Crystal & Symmetry & Case & Theory & V/N [Å3/atom] & measured \\
\hline
ordered Cd₀.₅Hg₀.₅Te & P-4m2 & - & DFT (PBEsol) & 34.4 & - \\
MgZn₅O₆ & Cm & -1.2% equibiaxial strain in (001) & SevenNet-0 (machine-learned potential) & 12.2 & - \\
cubic perovskite PbTiO₃ & - & starting from the Pm-3m structure & MACE-MPA-0+D3(BJ) (machine-learned potential) & 12.3 & PbTiO3 (P4mm): volume = 12.62 Å³/atom (298 K, diffraction) \\
pyrite-type FeTe₂ & - & - & DFT (PBE) & 21.3 & FeTe2 (Pnnm): volume = 21.44 Å³/atom (diffraction) \\
CuInPCl & P-6m2 & - & DFT (PBE) & 24.0 & - \\
AlVGe₂ & R3m & - & PET-MAD-S 1.6 (machine-learned potential) & 18.8 & - \\
GeSn₂N₄ & P2₁/m & - & DFT (PBEsol) & 15.1 & - \\
GeSi3C4 & Cm & +1% biaxial strain in the (001) plane & DFT (PBE) & 11.6 & - \\
Y2ScInN4 & R-3m & - & DFT (LDA) & 12.7 & - \\
GeScSbSe₄ & I-4m2 & - & RPBE & 26.2 & - \\
GdB₃C₃ & R3m & - & DFT (r2SCAN) & 10.0 & - \\
GeO₂ & C2/c & +1% equibiaxial strain in (001) & PET-OMAD-S (machine-learned potential) & 16.1 & unstrained GeO2 (P42/mnm): volume = 9.23 Å³/atom (diffraction) \\
AgCu₂In & F-43m & - & DFT (PBEsol) & 15.1 & - \\
Sc2AlN3 & P-3m1 & +0.8% uniaxial strain along [0001] & CHGNet 0.3.0+D3(BJ) (machine-learned potential) & 10.2 & - \\
Cs2LaTa2O8 & P4/mmm & -0.8% uniaxial strain along [100] & MACE-MPA-0 (machine-learned potential) & 17.9 & - \\
SnO₂ & Fd-3m & - & DFT (LDA) & 27.7 & SnO2 (P42/mnm): volume = 11.92 Å³/atom (diffraction) \\
WMoO4 & P-6m2 & -2% biaxial strain in the (0001) plane & PBE+D3(BJ) & 11.1 & - \\
LiNbO2 & P63/mmc & -0.5% biaxial strain in the (0001) plane & MACE-MPA-0 (machine-learned potential) & 10.1 & unstrained LiNbO2 (P63/mmc): volume = 9.66 Å³/atom (diffraction) \\
CuIn₂SnO₆ & P-6m2 & - & CHGNet 0.3.0 (machine-learned potential) & 13.0 & - \\
Zr₂WSiO₈ & R3m & under uniaxial strain of +2.25% in the [0001] direction & DFT (r2SCAN) & 26.0 & - \\
Ga2NP & P3m1 & +1.5% biaxial strain in the (0001) plane & PET-OMAD-S (machine-learned potential) & 15.7 & - \\
anatase TiO₂ & - & under uniaxial strain of -1% in the [001] direction & GFN1-xTB (tight binding) & 10.1 & unstrained TiO2 (I41/amd): volume = 11.36 Å³/atom (diffraction) \\
Al₆P₂As₃Sb & Cm & - & PET-MAD-S 1.6 (machine-learned potential) & 23.1 & - \\
LaNdO3 & P3m1 & -0.8% biaxial strain in the (0001) plane & SevenNet-l3i5 (machine-learned potential) & 16.0 & - \\